At the SevenNet-0 (machine-learned potential) level, CSi9 (Cm) (-3.6% uniaxial strain along [001]) shows a volume per atom of 17.7 Å³ per atom.

At the PBE level, GaSc3N4 (Pmm2) (at 2 GPa) shows a longest Sc–neighbour distance in the first coordination sphere of 2.251 angstrom and a dilatation ΔV/V of -1.218 %.

At the r2SCAN level, LiVF4 (lithium vanadium fluoride) (I41md) (remark: doubtful: it includes the strain energy of another functional's geometry) shows a ΔH_f of -3.25 eV per atom.

In experiments on Si3N4 (P63/m), the formation enthalpy is -828 kJ/mol (powder, 298.15 K, fluorine combustion calorimetry). According to PET-OMat-S+D3(BJ) (machine-learned potential), β-trisilicon tetranitride (started as P63) has a ΔH_f of -1.28 eV per atom.

According to r2SCAN, PbZnTe2 (lead zinc telluride) (P-4m2) has a volume per atom of 37.0 Å³ per atom.

At the PBEsol level, 2H-zinc monosulfide shows a lowest zone-center optical phonon frequency (negative if imaginary) of 65.12 cm^-1.

According to WC, HfTiN2Cl2 (Pmm2) (remark: doubtful: it includes the strain energy of another functional's geometry) has a ΔH_f of -1.79 eV per atom.

According to mBJ, ScInO3 (Cm) (remark: doubtful) has a hole effective mass (harmonic mean over directions) of 2.381 m_e.

At the PBEsol level, Ga8SnGeO16 (P-1) (-3% biaxial strain in the (010) plane) shows an average electron effective mass of 0.27 m_e.

According to LDA, CuZn2GaS4 (I-42m) (+1.5% uniaxial strain along [001], other dimensions held) has an E_strained − E_unstrained of 1.585 meV/atom and a σ (uniaxial, tension positive) of 1.829 GPa.

According to HSEsol, Ru4GeSi3 (R3) (+3% biaxial strain in the (11-20) plane) (remark: doubtful: the step to a band edge, which was taken from another method's bands, may not hold here) has a computed band gap of 0.46 eV.

According to GFN1-xTB (tight binding), Ga3Al5As8 (gallium aluminum arsenide) (P3m1) (+1.2% biaxial strain in the (11-20) plane) has an E_strained − E_unstrained of 2.404 meV/atom and an avg. in-plane stress (+ = tension) of 1.421 GPa.